Calculated properties

K₄AlCr₂F₁₂ [P4₂/mmc] by r2SCAN+U (remark: the magnetic order is undecided) → net magnetization 0.4 μB per atom
EuRuIrAs₂ [P4/nmm] by r2SCAN → net magnetization 0.0 μB per atom
CaAuSi [Imm2] by PBE → net magnetization 0.0 μB per atom
La₂NiMnO₆ [I4/m] by r2SCAN+U → net magnetization 0.5 μB per atom [measured: La2NiMnO6 (P21/c): saturation moment per atom 0.42 μB (polycrystal, magnetization at 5 K)]
Gd3W2B10 [P2/m] by r2SCAN → net magnetization 1.4 μB per atom
LiGeI₃ [Cm] by r2SCAN+D4 → net magnetization 0.0 μB per atom
Mg3ZnBeSe5 [P1] by r2SCANh → net magnetization 0.0 μB per atom
NaBeSb [P63/mmc] by PBE → net magnetization 0.0 μB per atom
ScTaB₄ [Pmmm] by r2SCAN → net magnetization 0.0 μB per atom
LiBiO₂ [Fdd2] by r2SCAN+rVV10 → net magnetization 0.0 μB per atom
Rb₂CuAuC₄ [P3̄m1] by r2SCAN → net magnetization 0.0 μB per atom
OsBe₂ [P6₃/mmc] by PBE → net magnetization 0.0 μB per atom